Calculated properties

* Co2Si2Zr (I4/mmm, No. 139): PBEsol a-axis lattice constant 3.705 Å, unit-cell parameter c 9.581 Å, crystal density 6.698 g/cm^3, mean nearest-neighbour (NN) spacing 2.350 Å, minimum nearest-neighbour distance 2.220 Å
* AuIn, (110)-cut slab, about 8 Å thick, with silver in place of the outermost gold: PBE (remark: doubtful) DOS within ~0.2 eV of E_F 0.348 states/eV per atom
* B2ClLaO4 (P-1, No. 2), F-on-O substitution (site 3 of 4), sublattice concentration 1/16: PBEsol total magnetic moment per cell 1 Bohr magnetons, max. atomic spin moment m_s 0.344 Bohr magnetons
* MoTaV4 (F-43m, No. 216), neutral vanadium-on-Ta antisite defect, cell size N_atoms = 24: PBEsol DOS within ~0.4 eV of E_F 0.702 states/eV per atom
* Li3PS2Se2 (Fmm2, No. 42): LDA directional harmonic mean hole mass ⟨1/m_h*⟩⁻¹ 0.953 m0, Voigt–Reuss–Hill shear modulus 10.96 GPa, E_VRH 29.77 GPa, largest normal-mode wavenumber at the simulation cell's Brillouin-zone center 519.6 cm-1, mixing enthalpy with respect to I-42m Li3PS4 and I-42m Li3PSe4 4.229 meV/atom, Poisson's ratio (Hill) 0.358
* pyrite-type CuS2 (001), 8.6 Å slab: r2SCAN E_vac − E_F 5.3 eV
* Co9Ta2Ti (P4/mmm, No. 123), Ni-on-Co substitution (site 4 of 4), 11.1% Ni doping: PBEsol DOS within ~0.4 eV of E_F 1.078 states/eV per atom
* rocksalt AgCl (001) (Fm-3m, No. 225), 14.0 Å slab: PBE valence band maximum below the vacuum level 5.5 eV [expt.: AgCl (Fm-3m): ionisation energy 6 eV (photoemission threshold)]
* ordered Ga0.5Al0.5As (P1, No. 1), In-on-Ga substitution (site 2 of 2), sublattice concentration 1/8: HSE06@PBE calculated largest gap near E_F 1.878 eV, calculated occupied-unoccupied gap 1.878 eV
* LaMg7 (P4/mmm, No. 123), neutral Mg interstitial, +2% biaxial (001) strain, 64-atom supercell, La-rich conditions: r2SCAN (remark: doubtful: it includes the strain energy of another functional's geometry) formation energy E_f 2.5 eV
* HfPtSi2 (Pmn21, No. 31): PBEsol a-axis lattice constant 4.076 Å, lattice parameter b 5.704 Å, unit-cell parameter c 5.241 Å, crystal density 11.71 g/cm^3, mean nearest-neighbour (NN) spacing 2.572 Å, minimum nearest-neighbour distance 2.516 Å
* AlCoCuW (P4mm, No. 99): LDA DOS within ~0.2 eV of E_F 0.574 states/eV per atom, average Fermi velocity 3.575 10⁵ m/s
* Mg3Sn (Pm-3m), (111) surface, 10.3 Å film: WC (remark: doubtful: it includes the strain energy of another functional's geometry) surface energy per unit area 0.6 J m⁻²
* GeMgO3 ilmenite (11-20), 7.4 Å slab: PBEsol surface energy per unit area 1.5 J m⁻²
* ordered Sc0.8In0.2N (R-3m, No. 166), neutral missing Sc atom (site 2 of 2), cell size N_atoms = 30: PBEsol average displacement of first-nearest-neighbor atoms away from the defect site 0.160 Å, maximum change in position of a host atom 0.164 Å
* Pt (001) (Fm-3m, No. 225), 11.7 Å slab: LDA surface energy per unit area 2.4 J m⁻² [expt.: Pt (Fm-3m): mean surface energy 2.28 J/m² (at the melting point)]
* ordered MoS0.5Se1.5 (P3m1, No. 156), neutral S interstitial, 24-atom supercell, referenced to the pure elements: PET-OMat-S+D3(BJ) (machine-learned potential) formation energy E_f 2.4 eV
* V2CN (P4/mmm), (110) surface, 10.3 Å film: PET-OMAD-S (machine-learned potential) surface energy per unit area 1.0 J m⁻²
* L12 Fe3Ge (111), 8.4 Å slab: LDA DOS within ~0.2 eV of E_F 0.783 states/eV per atom, spin polarization near the Fermi level -40.22 %, max. atomic spin moment m_s 2.510 Bohr magnetons
* NbO4Y (100) (P21, No. 4), 10.2 Å slab: PBE calculated bandgap energy 2.7 eV [expt.: NbO4Y (C2/c): optical gap 4.4 eV (at an unstated temperature, from Tauc plots of transmittance, on a single crystal)]
* spinel CdCr2S4 (Fd-3m, No. 227): PBEsol max. atomic spin moment m_s 2.712 Bohr magnetons [expt.: ordered moment 3 μB (normal cubic spinel, single crystal, for Cr, 2 K, SQUID magnetometry)]
* C2Ge4PbSi5 (Cm, No. 8): PET-MAD-S 1.6 (machine-learned potential) bulk modulus B_0 92 GPa
* Zr2Fe (I4/mcm): PBEsol DOS within ~0.4 eV of E_F 1.097 states/eV per atom
* Cd2MgTe3 (11-20) (P3m1, No. 156), 7.0 Å slab: PBE surface energy per unit area 0.3 J m⁻²
* ordered ZnS0.6Se0.2Te0.2 (100) (Imm2, No. 44), 3.9 Å slab: HSE06 valence band maximum below the vacuum level 5.6 eV
* As2BGa (11-20) (R3m, No. 160), 5.5 Å slab: LDA E_vac − E_F 5.1 eV
* CsICl2 (R-3m), (10-10) surface, 5.4 Å film: r2SCAN mean nearest-neighbour (NN) spacing 2.801 Å, vertical distance between the film's topmost and bottommost nuclei 3.885 Å, minimum nearest-neighbour distance 2.543 Å
* CaCd2C3N6 (C2/m), (010) surface, 16.0 Å film: PBEsol valence band maximum below the vacuum level 5.3 eV
* CsI (Fm-3m), (001) surface, 3.8 Å film: r2SCAN (remark: doubtful: it includes the strain energy of another functional's geometry) surface energy per unit area 0.1 J m⁻²
* Hf3S3Te2Se, sheet: PBEsol (remark: doubtful: it includes the strain energy of another functional's geometry) enthalpy of mixing from the two-dimensional end members HfSTe and HfSSe of the same structure type 6.005 meV/atom
* H2LiN (C2, No. 5), neutral missing N atom, 32-atom supercell, referenced to the pure elements: r2SCAN formation energy E_f 3.4 eV
* BN (P-6m2, No. 187), 2D slab, 1-layer-thick film: LDA conduction band minimum below the vacuum level 1.7 eV [expt.: BN (cubic, F-43m): electron affinity -0.3 eV]